NbCu2Al (P63/mmc) was studied in SevenNet-0 (machine-learned potential), where its formation energy from the elements equals -0.12 eV/atom. Sc₃YO₈ (Cm) (-1.6% biaxial strain in the (010) plane) was studied in r2SCAN meta-GGA (remark: without LO-TO splitting), where its highest-frequency Γ mode without LO–TO splitting equals 958 cm-1. CoNiGeSi (Pmc21) was studied in SevenNet-0 (machine-learned potential), where its average volume per atom equals 12.6 Å³/atom. Ni₃Y₂P₄ (P4̄m2) was studied in DFT-LDA, where its average volume per atom equals 14.5 Å³/atom. Within DFT (PBEsol), AlCuCo (I4mm) is found to have a formation energy from the elements of -0.22 eV/atom. Within PET-OMAD-S (machine-learned potential), Pd₂PtMg (P4/mmm) is found to have a Hill shear modulus of 60.43 GPa, a VRH Young's modulus of 162.2 GPa, a second-order elastic constant C11 of 210.2 GPa, a second-order elastic constant C12 of 148.8 GPa, a second-order elastic constant C13 of 150.4 GPa and a second-order elastic constant C33 of 216.2 GPa. Within DFT (PBEsol), Zn₆SeTe₅ (R3) is found to have a theoretical minimum direct band gap of 1.046 eV. Al₃InAs₄ (I4̄2m) (on the lattice of InAl3P4) was studied in HSE06 hybrid DFT, where its theoretical minimum direct band gap equals 2.061 eV. Within DFT (PBEsol), Ba2Au3Ga (Pmm2) is found to have a Debye temperature from elastic wave velocities of 151.7 K. ScYN2 (P-3m1) was studied in r2SCAN meta-GGA (remark: without LO-TO splitting), where its highest-frequency Γ mode without LO–TO splitting equals 617 cm-1. MgPbSSe (C2/m) was studied in r2SCAN meta-GGA, where its direction-averaged hole mass mh (harmonic mean) equals 0.535 m_e. Within SevenNet-0 (machine-learned potential), Zn₆Pd₃Ti₂Zr (Imm2) is found to have a maximum zone-centre phonon frequency ω_max of the modelled cell of 201.0 cm-1. ZnPt₂Ag (I4̄m2) (on the lattice of RhPt2Zn) was studied in HSE06 hybrid DFT, where its theoretical band gap equals 0.00 eV. Within DFT (PBEsol), Mg5S4Te (I-4) is found to have a second-order elastic constant C44 of 24.83 GPa, a maximum zone-centre phonon frequency ω_max of the modelled cell of 336.4 cm-1, a νH of 0.358, a longitudinal sound velocity vl (polycrystalline) of 5.372 km/s, a transverse elastic wave velocity in the polycrystal of 2.525 km/s and a Debye temperature from elastic wave velocities of 291.9 K. Within DFT-LDA, Al2AsSb (P3m1) is found to have an average volume per atom of 25.3 Å³/atom. Within PET-OMat-S (machine-learned potential), Pd₂Si₃ (P6₃/mmc) (+2.4% uniaxial strain along [0001]) is found to have an average volume per atom of 16.2 Å³/atom. Within r2SCAN meta-GGA, CdSiPAs (I2₁2₁2₁) (remark: without LO-TO splitting) is found to have a highest-frequency Γ mode without LO–TO splitting of 462 cm-1. CuMg2AlS4 (I-4) was studied in HSE06 hybrid DFT, where its average volume per atom equals 20.6 Å³/atom. Within revTPSS, TiSn3C4 (R3m) is found to have a theoretical minimum direct band gap of 1.491 eV. Li₄NI (P4/nmm) was studied in rVV10, where its average volume per atom equals 21.7 Å³/atom. Al₃NiRhRu (P4mm) was studied in r²SCAN+rVV10, where its electronic density of states near the Fermi level (within about 0.2 eV) equals 0.259 states/eV per atom, its polarization-averaged intraband plasma energy equals 4.429 eV, its in-plane Drude plasma frequency equals 4.691 eV, its Drude ħω_p (c-axis component) equals 3.853 eV, its directionally averaged resistivity–mean free path product equals 16.60 10⁻¹⁶ Ω m² and its in-plane ρ0 × λ (⊥ c) equals 13.82 10⁻¹⁶ Ω m². Zn4SSe2Te (I-42m) (-3% uniaxial strain along [001]) was studied in r2SCAN meta-GGA, where its theoretical band gap equals 1.83 eV. Sn₂FeMn (Fm3̄m) was studied in WC, where its electronic density of states near the Fermi level (within about 0.2 eV) equals 0.912 states/eV per atom, its mean Fermi speed equals 3.212 10⁵ m/s, its spin polarization near EF equals -51.50 % and its highest spin magnetic moment among all atomic sites equals 2.701 μB. Hg4ZnS5 (I-4m2) (+1% uniaxial strain along [100], other dimensions held) was studied in Stillinger-Weber (force field) (remark: without LO-TO splitting), where its highest-frequency Γ mode without LO–TO splitting equals 424 cm-1. ZnCdMg₂O₄ (P4̄m2) (+1% biaxial strain in the (001) plane) was studied in DFT-LDA, where its average volume per atom equals 12.5 Å³/atom. Na₅KH₄F₂ (Cmmm) was studied in r²SCAN+D4, where its average volume per atom equals 14.6 Å³/atom. Within SevenNet-0 (machine-learned potential), Zn₃BeO₄ (I4̄2m) (at 7.5 GPa) (remark: without LO-TO splitting) is found to have a highest-frequency Γ mode without LO–TO splitting of 695 cm-1. Mg2AgInS4 (Cm) was studied in DFT (PBEsol), where its Hill shear modulus equals 15.89 GPa, its VRH Young's modulus equals 43.51 GPa, its νH equals 0.369, its longitudinal sound velocity vl (polycrystalline) equals 4.621 km/s and its transverse elastic wave velocity in the polycrystal equals 2.104 km/s. Within HSE06 hybrid DFT, AlNi₂Mo (P4/mmm) is found to have an electronic density of states near the Fermi level (within about 0.2 eV) of 0.598 states/eV per atom, a mean Fermi speed of 4.519 10⁵ m/s, a Hill shear modulus of 99.32 GPa, a VRH Young's modulus of 258.5 GPa, a second-order elastic constant C11 of 348.2 GPa and a second-order elastic constant C12 of 140.2 GPa. Within HSE06+D3(BJ), AuNCO (Cmcm) is found to have an average volume per atom of 15.7 Å³/atom. Within vdW-DF2, Al₃InN₃As (R3m) (+0.75% biaxial strain in the (0001) plane) is found to have an average volume per atom of 15.6 Å³/atom. Ga2AlN3 (P3m1) (-1.5% uniaxial strain along [0001]) was studied in DD-RSH-CAM, where its theoretical minimum direct band gap equals 4.272 eV. When Ga2AlN3 (alloy, P63mc) is measured, the band gap is 4.09 eV (film, photoluminescence peak).